DFT results

* ThZrCN4 [P-3m1]: r²SCAN average volume per atom 14.6 Å3/atom
* Na2AuTl [Fm-3m]: r²SCAN average volume per atom 23.4 Å3/atom
* Cs3TlBr4 [Pmmm]: r²SCAN+rVV10 average volume per atom 36.7 Å3/atom
* AlInRb2As4 [P42/m]: r²SCAN+rVV10 average volume per atom 29.1 Å3/atom
* lead dibromide (PbBr2) [I41/amd]: r²SCAN average volume per atom 40.3 Å3/atom [lab value: PbBr2 (Pnma): volume 30.32 Å³/atom (diffraction)]
* Ru3CeSi2 [P6/mmm]: r²SCAN average volume per atom 16.3 Å3/atom
* SnCaLi2S4 [Pmn21]: GGA-PBEsol average volume per atom 23.2 Å3/atom
* Ga2CuCo2Ge [Cmmm]: r²SCAN average volume per atom 14.2 Å3/atom
* Tl2CdPd3 [P6/mmm], spin polarization neglected: r²SCAN average volume per atom 21.2 Å3/atom
* NbSe2Cl2 [P-1]: r²SCAN+rVV10 average volume per atom 23.8 Å3/atom [lab value: volume 23.68 Å³/atom (diffraction)]
* ZnP3S3 [P-1]: r²SCAN+rVV10 average volume per atom 21.6 Å3/atom
* Al2Bi2SrO7 [I4/mmm]: r²SCAN average volume per atom 11.7 Å3/atom